We ran DFT-PBEsol on AgCu7 (P-6m2) (at 12 GPa) and found that its volume is 12 Å³/atom.
When As2P6Sc3Y5 (No. 166) is calculated with DFT (r2SCAN), the volume is 22 Å³/atom.
We ran optB88-vdW on bcc copper and found that its volume is 12 Å³/atom. In experiments on Cu (Fm-3m), the volume is 11.49 Å³/atom (180 K, diffraction).
When AgAu4Sn3Sr2 (No. 115) (+1% biaxial strain parallel to (001)) is calculated with DFT (r2SCAN), the volume is 25 Å³/atom.
When CuLa3 (No. 62) is calculated with DFT-PBEsol, the volume is 29 Å³/atom.
When Al8Cu3Ru (No. 21) (+2.4% biaxial strain parallel to (010)) is calculated with DFT (r2SCAN), the volume is 15 Å³/atom.
When ordered CdTe0.75Se0.25 (No. 215) (+1.6% biaxial strain parallel to (001)) is calculated with bond-order (force field), the volume is 33 Å³/atom.
When Al6PSb5 (No. 47) (under an applied pressure of 3 GPa) is calculated with DFT (r2SCAN), the volume is 20 Å³/atom.
When MoCu (R-3m) is calculated with EAM (force field), the volume is 15 Å³/atom.
When ScV2 (P6/mmm) is calculated with CHGNet 0.3.0 (machine-learned potential), the volume is 17 Å³/atom.
We ran hybrid DFT (HSE06) on ordered CdSe0.5Te0.5 (No. 156) and found that its volume is 32 Å³/atom.
We ran DFT-PBEsol on YO2 (P42/mnm) and found that its volume is 15 Å³/atom. Measurements on YO2 (P21/c) find a volume of 17.16 Å³/atom (diffraction).
We ran rVV10 on Kr (krypton) (No. 194) (under an applied pressure of 1 GPa) and found that its volume is 37 Å³/atom.
When hcp Fe (P63/mmc) is calculated with mBEEF, the volume is 10 Å³/atom. As measured, Fe (Im-3m) has a volume of 11.64 Å³/atom (10 K, diffraction).
We ran DFT-PBEsol on BaZrF6 (barium fluorozirconate) (No. 225) and found that its volume is 24 Å³/atom. When BaZrF6 (Cmme) is measured, the volume is 15.02 Å³/atom (293 K, diffraction).
When AgZn5 (No. 65) ([010] axis strained uniaxially by -1.5%) is calculated with MACE-MPA-0 (machine-learned potential), the volume is 15 Å³/atom.
We ran PET-OMat-S (machine-learned potential) on MgHfBi (P4/nmm) and found that its volume is 25 Å³/atom.
We ran PET-MAD-S 1.6 (machine-learned potential) on La4In3 (R-3) and found that its volume is 31 Å³/atom.
When AgSe (No. 87) ([001] axis strained uniaxially by +2.4%) is calculated with PET-OMAD-S (machine-learned potential), the volume is 24 Å³/atom.
We ran DFT-PBE on As7Cr6Fe8Ni8 (No. 121) and found that its volume is 13 Å³/atom.
When Mn2Fe2Ni3 (R3m) (at 10 GPa) is calculated with PET-OMat-S (machine-learned potential), the volume is 10 Å³/atom.
When ordered Sn2Se2.5S0.5 (No. 12) is calculated with DFT-PBEsol, the volume is 27 Å³/atom.
We ran PET-OMAD-S (machine-learned potential) on theta-Al2Cu (No. 140) ([100] axis strained uniaxially by -0.75%) and found that its volume is 14 Å³/atom. In the lab, unstrained Al2Cu (I4/mcm) shows a volume of 14.96 Å³/atom (diffraction).
When Ta2MoGe2Si4 (C2) (at 12 GPa) is calculated with PET-OMat-S (machine-learned potential), the volume is 14 Å³/atom.